Mg2HfZr3In6 (I4mm) / r2SCAN / lowest optical phonon at the zone centre (negative if imaginary): 48.77 cm⁻¹
gallium selenide (P63/mmc), same cell size and shape as GaS / rVV10 / lowest optical phonon at the zone centre (negative if imaginary): 32.62 cm⁻¹
SrMg4Sc intermetallic (F-43m), uniaxial [110] strain of +2.4% / PET-OMat-S (machine-learned potential) / lowest optical phonon at the zone centre (negative if imaginary): 99.91 cm⁻¹
MgYZnGe2 (P3m1) / MACE-MPA-0 (machine-learned potential) / lowest optical phonon at the zone centre (negative if imaginary): 88.48 cm⁻¹
β-platinum dioxide (Pnnm) / HSE06 / lowest optical phonon at the zone centre (negative if imaginary): 184.8 cm⁻¹
NaHgSbS4 (I-4) / HSE06 / lowest optical phonon at the zone centre (negative if imaginary): 38.69 cm⁻¹
BaCaMg (I4mm), +2% biaxial strain in the (110) plane / HSE06 / lowest optical phonon at the zone centre (negative if imaginary): 79.77 cm⁻¹
calcium silver germanide CaAg2Ge2 (I4/mmm), uniaxial [110] strain of -2% / PET-MAD-S 1.6 (machine-learned potential) / lowest optical phonon at the zone centre (negative if imaginary): 60.03 cm⁻¹
Ir3In intermetallic (Pm-3m), same cell size and shape as Pt3In / LDA / lowest optical phonon at the zone centre (negative if imaginary): 84.51 cm⁻¹
1T-silicon ditelluride (P-3m1), +2.4% biaxial strain parallel to (0001) / r²SCAN+rVV10 / lowest optical phonon at the zone centre (negative if imaginary): 78.06 cm⁻¹
alpha-quartz germanium dioxide (P3121), +1.5% biaxial strain parallel to (0001) / PBEsol / lowest optical phonon at the zone centre (negative if imaginary): 109.0 cm⁻¹ / mean electronic relative permittivity: 3.163 / long-wavelength refractive index (mean over directions): 1.779 / birefringence (extraordinary less ordinary index): 0.024; vs measured: unstrained GeO2 (P42/mnm): electronic permittivity = 4.4 (along c); unstrained GeO2 (hexagonal, P3121): size of the birefringence = 0.04; unstrained GeO2 (quartz, P3121): refractive index = 1.735
Y2PdAg intermetallic (P4/mmm) / PET-OMAD-S (machine-learned potential) / lowest optical phonon at the zone centre (negative if imaginary): 87.42 cm⁻¹